Compound & Space group & System & Functional & Remark & Result & lab value \\
\hline
ordered Cd0.25Zn0.75O & Cm & P1-type order, 46% pairs of dissimilar atoms & MACE-MPA-0+D3(BJ) (machine-learned potential) & - & energy relative to the Cm order -7.929 meV/atom & - \\
CdCTe2 & R3m & - & DFT-LDA & doubtful: it includes the strain energy of another functional's geometry & formation energy 0.83 eV/atom & - \\
Si2C3 & I-4m2 & - & r²SCAN & - & hole mass (harmonic mean over directions) 0.565 m_e & - \\
Ru8Nb4TaTi3 & P4mm & (100) biaxial strain, ε = -0.5% & PET-OMat-S (machine-learned potential) & - & volume 15.4 Å³/atom & - \\
PtZrS4 & P2/m & - & DFT-LDA & - & mean electron effective mass 0.43 m_e & - \\
W3TaS8 & Pmm2 & - & GFN1-xTB (tight binding) & - & volume 16.8 Å³/atom & - \\
AlSc3O6 & R3 & - & SevenNet-0 (machine-learned potential) & - & elastic constant C44 88.83 GPa; Poisson's ratio (Hill average) 0.298; longitudinal speed of sound in a polycrystal 8.723 km/s; transverse speed of sound in a polycrystal 4.679 km/s; elastic Debye temperature 697.8 K & - \\
Al6PAs2Sb3 & P3m1 & - & PET-OMat-S (machine-learned potential) & - & shear modulus (Hill average) 32.26 GPa; Young's modulus (Hill average) 81.47 GPa; elastic constant C11 102.8 GPa; elastic constant C12 34.65 GPa; elastic constant C13 30.52 GPa; elastic constant C33 118.3 GPa & - \\
Sr2SbNbO6 & Pmm2 & - & MACE-MPA-0 (machine-learned potential) & doubtful: it relaxed to a cell whose proportions differ from the given one's by over 8% & lowest optical phonon at the zone centre (negative if imaginary) -110.5 cm⁻¹ & - \\
Hf3SSe3Te2 & - & 2D form & r²SCAN & - & ionization energy 5.14 eV & - \\
A15 AuTa3 & Pm-3n & (110) biaxial strain, ε = -3% & EAM (force field) & - & volume 18.5 Å³/atom & unstrained AuTa3 (Pm-3n): volume = 17.78 Å³/atom (diffraction) \\
ordered Hf0.2Zr0.8O2 & R-3m & at a pressure of 10 GPa & r2SCAN+D3(BJ)-ATM & - & hole mass (harmonic mean over directions) 0.713 m_e & - \\
ScIn3O6 & R32 & - & MACE-MPA-0 (machine-learned potential) & - & shear modulus (Hill average) 64.64 GPa; Young's modulus (Hill average) 170.5 GPa; highest zone-centre vibration of the computed cell 604.3 cm⁻¹; energy relative to the R3 order -3.716 meV/atom; Poisson's ratio (Hill average) 0.319; longitudinal speed of sound in a polycrystal 6.248 km/s & - \\
α-Bi2Mg3 & - & - & vdW-DF-C09 & without LO-TO splitting & highest zone-center phonon frequency 232 cm-1 & - \\
AuK2As & Cmcm & - & GGA-PBEsol & - & longest distance from Au to its first shell of neighbours 2.494 Å & - \\
NaLiV2Se4 & P2/m & +1.5% uniaxial strain along [001], other dimensions held & MACE-MPA-0 (machine-learned potential) & - & energy relative to the unstrained cell 1.068 meV/atom; uniaxial stress, positive in tension 1.138 GPa & - \\
CdHgSe2 & P4/mmm & started as P4/mmm & GGA-PBEsol & - & density of states within about 0.2 eV of the Fermi level 0.331 states/eV per atom; mean Fermi velocity 6.036 10⁵ m/s & - \\
hcp Co & P63/mmc & +1% uniaxial strain along [0001] & MACE-MPA-0 (machine-learned potential) & - & volume 10.9 Å³/atom & unstrained Co (P63/mmc): volume = 11.07 Å³/atom (diffraction) \\
ordered Mg0.25Cd0.25Zn0.5O & P3m1 & ε_[11-20] = +2%, uniaxial & GGA-PBE & - & hole mass (harmonic mean over directions) 0.654 m_e; energy relative to the unstrained cell 1.519 meV/atom; uniaxial stress, positive in tension 1.901 GPa & - \\
Sc2YAlO6 & P4/mmm & - & MACE-MPA-0 (machine-learned potential) & - & lowest optical phonon at the zone centre (negative if imaginary) -282.9 cm⁻¹ & - \\
ordered Sn0.5Ge0.5Se & Pmn21 & - & DFT-LDA & - & volume 23.2 Å³/atom & - \\
HfSn3F10 & Pmmm & at a pressure of 3 GPa & PBE0@PBE & - & computed band gap 4.00 eV & - \\
YPt2CdP & P4/nmm & - & r²SCAN & - & density of states within about 0.2 eV of the Fermi level 0.416 states/eV per atom & - \\
breithauptite (NiSb) & - & under biaxial strain of +2% in the (0001) plane, other dimensions fixed & GGA-PBEsol & - & computed band gap 0.00 eV & - \\